Simulation summary

When Cs4CoO2Te (Cmmm) is calculated with DFT (r2SCAN), the largest atomic moment is 2.19 μB, the magnetisation is 0.00 T and the lead of parallel spins over the best other order is 0.0 meV per magnetic atom.

When FeOF (P-6m2) is calculated with r²SCAN+U, the largest atomic moment is 3.84 μB, the magnetisation is 0.00 T and the lead of parallel spins over the best other order is -268.8 meV per magnetic atom. Experiment gives FeOF (tetragonal, P42/mnm) an ordered moment of 4.8 μB (for Fe, neutron diffraction).

We ran r²SCAN+U on Ruddlesden-Popper Sr2FeO4 (remark: the magnetic order is undecided) and found that its largest atomic moment is 3.48 μB, its magnetisation is 0.50 T, its size of the spin polarisation at Fermi level is 100 % and its lead of parallel spins over the best other order is 1 meV per magnetic atom. Measurements on it find an ordered moment of 2.65 μB (for Fe, 1.8 K, neutron powder diffraction).

When CeCuGe (cerium copper germanide) (P6_3/mmc) is calculated with DFT (r2SCAN) (remark: the magnetic order is undecided), the largest atomic moment is 0.97 μB, the magnetisation is 0.19 T and the size of the spin polarisation at Fermi level is 79 %. When it is measured, the ordered moment is 1.11 μB (for Ce, 1.5 K, neutron powder diffraction) and the saturation moment per atom is 0.4 μB (powder, 4.2 K, magnetization to 35 T extrapolated to zero field).

We ran DFT (r2SCAN) on U2O2S (P-3m1) and found that its largest atomic moment is 2.09 μB, its magnetisation is 0.00 T and its size of the spin polarisation at Fermi level is 0.0 %.

We ran DFT (r2SCAN) on Cr2WMoO8 (chromium tungsten molybdenum oxide) (P2) (remark: the magnetic order is undecided) and found that its largest atomic moment is 2.45 μB, its magnetisation is 0.00 T and its lead of parallel spins over the best other order is -1 meV per magnetic atom.

We ran r²SCAN+rVV10 on BaFe2Te4 (barium iron telluride) (I4/m) and found that its largest atomic moment is 3.21 μB and its magnetisation is 0.00 T.

When Mn2FeO6 (manganese iron oxide) (P2) is calculated with r²SCAN+U, the largest atomic moment is 3.96 μB, the magnetisation is 0.65 T and the lead of parallel spins over the best other order is -30 meV per magnetic atom.

We ran r²SCAN+U on Mn(HPO3)(HPO4) (P1) and found that its largest atomic moment is 2.56 μB, its magnetisation is 0.00 T and its lead of parallel spins over the best other order is -2 meV per magnetic atom.

We ran r²SCAN+rVV10 on Eu3SnTeI6 (R3m) and found that its largest atomic moment is 6.93 μB, its magnetisation is 0.56 T and its lead of parallel spins over the best other order is 2 meV per magnetic atom.

When Yb3TlN (ytterbium thallium nitride) (Pm-3m) is calculated with DFT (r2SCAN), the largest atomic moment is 0.40 μB, the magnetisation is 0.00 T, the size of the spin polarisation at Fermi level is 0.0 % and the lead of parallel spins over the best other order is -2 meV per magnetic atom.

When NiCoF6 (nickel cobalt fluoride) (P2/c) is calculated with r²SCAN+U, the largest atomic moment is 3.07 μB, the magnetisation is 0.00 T and the lead of parallel spins over the best other order is -50 meV per magnetic atom.

We ran DFT (r2SCAN) on CaMn4O8 (calcium manganese oxide) (Cm) (remark: the magnetic order is undecided) and found that its largest atomic moment is 4.03 μB, its magnetisation is 0.33 T and its lead of parallel spins over the best other order is -12 meV per magnetic atom.

When MgV2O4 (magnesium vanadium oxide) (I-4) is calculated with r²SCAN+U, the largest atomic moment is 1.50 μB, the magnetisation is 0.48 T and the lead of parallel spins over the best other order is 21 meV per magnetic atom. When MgV2O4 (tetragonally distorted spinel, I-4m2) is measured, the ordered moment is 0.47 μB (for V, neutron diffraction).

We ran r²SCAN+U on MgMnCl4 (magnesium manganese chloride) (Fdd2) and found that its largest atomic moment is 4.49 μB, its magnetisation is 0.00 T and its lead of parallel spins over the best other order is -15 meV per magnetic atom.

We ran r²SCAN+rVV10 on KCrBr3 (potassium chromium bromide) (Pnma) and found that its largest atomic moment is 3.65 μB, its magnetisation is 0.34 T, its size of the spin polarisation at Fermi level is 100 % and its lead of parallel spins over the best other order is 38 meV per magnetic atom.

When CrVAsBr2 (P-3m1) is calculated with r²SCAN+rVV10, the largest atomic moment is 2.91 μB and the magnetisation is 0.00 T.

When MnVSiO5 (Cc) is calculated with r²SCAN+U, the largest atomic moment is 4.12 μB, the magnetisation is 0.00 T and the lead of parallel spins over the best other order is -40 meV per magnetic atom.

When Ca2CrVO6 (calcium chromium vanadium oxide) (P2_1/c) is calculated with r²SCAN+U, the largest atomic moment is 2.28 μB, the magnetisation is 0.00 T and the lead of parallel spins over the best other order is -34 meV per magnetic atom.

When Fe2RhP (I-4) is calculated with DFT (r2SCAN), the largest atomic moment is 2.77 μB, the magnetisation is 1.30 T, the size of the spin polarisation at Fermi level is 55 % and the lead of parallel spins over the best other order is 85 meV per magnetic atom.

We ran r²SCAN+U on CsFe2Sb2O7 (P1) and found that its largest atomic moment is 3.95 μB, its magnetisation is 0.00 T and its lead of parallel spins over the best other order is -7 meV per magnetic atom.

We ran r²SCAN+U on Li3Ni2CoO6 (lithium nickel cobalt oxide) (C2/m) (remark: the magnetic order is undecided) and found that its largest atomic moment is 1.43 μB, its magnetisation is 0.00 T, its size of the spin polarisation at Fermi level is 0.0 % and its lead of parallel spins over the best other order is -19 meV per magnetic atom.

We ran r²SCAN+U on Rb2MnO4 (rubidium manganese oxide) (C2/m) (remark: the magnetic order is undecided) and found that its largest atomic moment is 0.82 μB, its magnetisation is 0.00 T and its lead of parallel spins over the best other order is -1 meV per magnetic atom.

When monoclinic wolframite-type CuWO4 (P2/c) is calculated with DFT (PBEsol), the largest atomic moment is 0.55 μB, the magnetisation is 0.00 T and the lead of parallel spins over the best other order is -25 meV per magnetic atom. In the lab, CuWO4 (triclinic cuproscheelite, P-1) shows an ordered moment of 0.67 μB (for Cu).

We ran DFT (r2SCAN) on CuF6 (copper fluoride) (R-3) and found that its largest atomic moment is 0.16 μB, its magnetisation is 0.14 T, its size of the spin polarisation at Fermi level is 100 % and its lead of parallel spins over the best other order is 22 meV per magnetic atom.

When intermetallic GdNiZnGa3 (Pmma) is calculated with r²SCAN+rVV10, the largest atomic moment is 7.09 μB, the magnetisation is 0.00 T, the size of the spin polarisation at Fermi level is 0.0 % and the lead of parallel spins over the best other order is -7 meV per magnetic atom.

We ran r²SCAN+U+rVV10 on VTcCl6 (vanadium technetium chloride) (P-31m) and found that its largest atomic moment is 2.49 μB and its magnetisation is 0.35 T.

When AgCo8S8 (silver cobalt sulfide) (Fm-3m) is calculated with DFT (r2SCAN), the largest atomic moment is 1.04 μB, the magnetisation is 0.00 T, the size of the spin polarisation at Fermi level is 0.0 % and the lead of parallel spins over the best other order is -25 meV per magnetic atom.

We ran r²SCAN+U+rVV10 on Ra2CrWO6 (radium chromium tungsten oxide) (I4/mmm) and found that its largest atomic moment is 3.09 μB and its magnetisation is 0.00 T.

When intermetallic TcMnRh2 (Pmma) is calculated with DFT (PBEsol), the largest atomic moment is 2.72 μB, the magnetisation is 0.00 T, the size of the spin polarisation at Fermi level is 0.0 % and the lead of parallel spins over the best other order is -258 meV per magnetic atom.

When KCr2O4 (potassium chromium oxide) (P2_1/m) is calculated with r²SCAN+rVV10 (remark: the magnetic order is undecided), the largest atomic moment is 2.10 μB, the magnetisation is 0.64 T, the size of the spin polarisation at Fermi level is 100 % and the lead of parallel spins over the best other order is 0.0 meV per magnetic atom.

We ran DFT (r2SCAN) on Mn3CrO8 (P1) (remark: the magnetic order is undecided) and found that its largest atomic moment is 2.54 μB, its magnetisation is 0.00 T and its lead of parallel spins over the best other order is -25 meV per magnetic atom.